r2SCAN predicts that La3AuS6 (P-1) (-3.6% biaxial strain in the (001) plane) has an energy relative to the unstrained cell of 22.77 meV/atom and a mean in-plane stress, positive in tension of -3.972 GPa.

AM05 gives MgScGa6 (P4/mmm) (remark: doubtful: it includes the strain energy of another functional's geometry) an energy of formation of -0.30 eV per atom.

PET-OMat-S (machine-learned potential) predicts that Nb₄Ru (Fmmm) has a shear modulus (Hill average) of 40.32 GPa, a Young's modulus (Hill average) of 112.9 GPa, a Poisson's ratio (Hill average) of 0.400, a longitudinal speed of sound in a polycrystal of 5.185 km/s, a transverse speed of sound in a polycrystal of 2.116 km/s and an elastic Debye temperature of 275.1 K. In experiments on Nb0.8Ru0.2 (alloy, Im-3m), the Debye temperature is 330 K.

SevenNet-0 (machine-learned potential) gives AsLaMgO (P4/nmm) a volume of 20.1 Å³ per atom.

LDA predicts that CdNa₂S₂Se₂Si (Fmm2) (remark: doubtful) has a hole mass (harmonic mean over directions) of 0.898 m_e.

HSE06 gives Hf₂LaNbO₈ (I-4) a volume of 12.3 Å³ per atom.

HSE06+D3(BJ) predicts that Ga₃Se₂Te (Cm) ((001)-plane biaxial strain: -0.5%) has a theoretical band gap of 1.32 eV.

HISS gives GaN (under +2.25% shear between [1-100] and [11-20]) (remark: without LO-TO splitting) a top optical phonon of 745 cm⁻¹. When unstrained GaN (P63mc) is measured, the highest zone-centre phonon is 692 cm⁻¹ (300 K, inelastic x-ray scattering).

r2SCAN+D3(BJ)-ATM gives Mg2SnGeN4 (Pc) a hole mass (harmonic mean over directions) of 0.562 m_e.

r2SCAN gives Au2SnCuIn2 (P-4m2) a density of states within about 0.2 eV of the Fermi level of 0.361 states/eV per atom.

HISS gives O₆PbSr₂Ti (C2/m) a theoretical smallest direct gap of 4.289 eV, a shear modulus (Hill average) of 72.57 GPa, a Young's modulus (Hill average) of 191.3 GPa, a Poisson's ratio (Hill average) of 0.318, a longitudinal speed of sound in a polycrystal of 6.339 km/s and a transverse speed of sound in a polycrystal of 3.273 km/s.

PBEsol gives Ruddlesden-Popper O₄Sr₂Ti ((110)-plane biaxial strain: +1.5%) an energy relative to the unstrained cell of 4.700 meV/atom and a mean in-plane stress, positive in tension of 3.856 GPa.

evGW@r2SCAN predicts that CaNa2SiSTe3 (Cm) (on the lattice of CaAg2SiSTe3) has a theoretical smallest direct gap of 3.822 eV.

PET-MAD-S 1.6 (machine-learned potential) predicts that Sr2Zn2BiSbF2 (P4mm) has a volume of 22.3 Å³ per atom.

r2SCAN+rVV10 gives ordered Mg₀.₂Cd₀.₄Hg₀.₄Te (Imm2) (remark: doubtful: it includes the strain energy of another functional's geometry) an energy of formation of -0.46 eV per atom.

r2SCAN gives ordered Cs₁.₅K₀.₅AuAs (Pm) (remark: doubtful) a static permittivity of 12.7.